DFT results

1. Ti$_{2}$Te$_{3}$ (R$\bar{3}$, no. 148), (2$\bar{1}$$\bar{1}$6) surface plane: RPBE RPBE-calculated hydrogen adsorption energy ΔE_H* 0.14 eV
2. H6SiC2P2O6 (P63): r²SCAN+rVV10 net magnetization 0.0 μB per atom
3. Sc$_{26}$CsC$_{20}$ (Fm$\bar{3}$m, no. 225): r2SCAN formation energy from the elements -0.4 eV/atom
4. Sr3Ca4O5(O2)2 (I4/mmm): r2SCAN formation energy from the elements -2.7 eV/atom
5. Sr6Ca2As2Te5 (R-3m), (0001) surface: r²SCAN+rVV10 specific surface energy 0.6 J m⁻²
6. Ac3GeSe2 (Immm), (105) surface: r2SCAN specific surface energy 0.6 J m⁻²
7. SrGe$_{7}$N$_{10}$ (Pc, no. 7): PBEsol cell volume per atom 14 Å3/atom
8. PdOsSbTe3 (P21), (100) surface: r2SCAN specific surface energy 0.7 J m⁻²
9. hafnium orthosilicate (HfSiO$_{4}$) (I4$_{1}$/amd, no. 141): r2SCAN electronic contribution to the dielectric constant from r2SCAN 3.70 [measured: HfSiO4 (phase not stated): electronic permittivity 3.8]
10. OsC$_{3}$O$_{3}$Cl$_{2}$ (P3$_{1}$, no. 144): r2SCAN formation energy from the elements -0.9 eV/atom
11. tantalum mononitride (TaN) (C2/m, no. 12): r2SCAN cell volume per atom 12 Å3/atom [measured: TaN (P6/mmm): volume 11.28 Å³/atom (diffraction)]
12. AlPtSi (F$\bar{4}$3m, no. 216): r2SCAN density 8.53 g/cc, energy above the convex hull of competing phases -31 meV/atom, E$_{coh}$ per atom 5.44 eV/atom, Fermi-level density of states 0.30 per eV per atom
13. BaSi$_{2}$S$_{5}$ (I$\bar{4}$2m, no. 121): HSE06 theoretical band gap E$_{g}$ 4.2 eV
14. PbCa$_{3}$Se$_{4}$ (P2/c, no. 13), As$_{\mathrm{Se}}$: the study of a defect (r²SCAN, against HSE06's band edges, with one trapped carrier's self-interaction removed) defect formation energy at mid-gap under the most favorable growth conditions 0.63 eV
15. Hf$_{4}$InN$_{3}$ (P6$_{3}$/mmc, no. 194): r2SCAN net magnetization 0.0 μB per atom
16. PtBi$_{2}$O$_{4}$ (P4/ncc, no. 130), (001) surface plane: r2SCAN specific surface energy 0.5 J m⁻²
17. beryllium pyrophosphate (Be$_{2}$P$_{2}$O$_{7}$) (Pnma, no. 62): a fit to the RPA's screening (on r²SCAN's bands) screening wavenumber 1.42 Å⁻¹
18. Ga$_{4}$Li$_{3}$SbTe$_{6}$ (R3, no. 146): r2SCAN density 4.74 g/cc, energy above the convex hull of competing phases 4 meV/atom, E$_{coh}$ per atom 2.97 eV/atom
19. Sc2WO6 (P2/c): r2SCAN formation energy from the elements -3.2 eV/atom
20. VTiO$_{4}$ (C222$_{1}$, no. 20): HSE06 cell volume per atom 11 Å3/atom
21. SnTi$_{2}$O$_{6}$ (P$\bar{3}$1m, no. 162): PBEsol compression modulus 210 GPa
22. Lu$_{3}$Ba$_{4}$NaH$_{6}$O$_{6}$ (P2$_{1}$/c, no. 14): r²SCAN+U ΔSCF, scaled to measurement estimated energy of the first Ce³⁺ 4f–5d absorption band 1.39 eV
23. CrB-type ZrAl (Cmcm), (010) surface: r2SCAN vacuum work function 3.1 eV
24. Ba2Pt (P-3m1): r2SCAN density 5.64 g/cc, energy above the convex hull of competing phases -37 meV/atom, E$_{coh}$ per atom 3.97 eV/atom, Fermi-level density of states 0.46 per eV per atom